DFT results

| compound | symmetry | case | theory | remark | result | observed |
|---|---|---|---|---|---|---|
| KRb3C4O4 | Amm2 | - | HSE06 | - | cell volume per atom 18.5 Å³ per atom | - |
| rock-salt CdTe | Fm-3m | - | PBEsol | - | cell volume per atom 27.1 Å³ per atom | CdTe (F-43m): volume 34.01 Å³/atom (diffraction) |
| MnCa2O3 | P-3m1 | In_Mn, 1 in 4 | optPBE-vdW | doubtful: the moment doesn't fit the electron count, so bands are partly filled on this k-mesh | M_tot per cell 14.88 μB; maximum spin magnetic moment on a single atom 4.417 μB | - |
| GaPbIO6 | P312 | (11-20) surface, 5.2 Å film | HSEsol | - | conduction band minimum below the vacuum level 3.73 eV | - |
| MoTi2Ge6 | C222 | Nb_Ti, 1 in 8 | HSE06 | - | density of states N(E) averaged over approximately EF ± 0.4 eV 0.276 states/eV per atom | - |
| L12 TaIr3 | Pm-3m | Mn substituting for Ta, 1 in 8 | MS-B86bl | doubtful: it includes the strain energy of another functional's geometry | energy of substitution 2.17 eV | - |
| FeNaO6I(11-20) slab | P312 | 7.5 Å film | vdW-DF2 | - | maximum spin magnetic moment on a single atom 1.663 μB | - |
| CuBi | Pmma | sheet, 1 layer | rVV10 | - | formation energy 0.17 eV per atom | - |